First-principles data

compound & theory & electronic DOS in a window of about ±0.4 eV centered on the Fermi energy [states/eV per atom] & largest atomic spin magnetic moment [Bohr magnetons] & measured \\
\hline
AlB2-type MnB$_{2}$ & r2SCAN & 0.146 & 3.001 & ordered moment = 2.6 μB (for Mn, by neutron diffraction) \\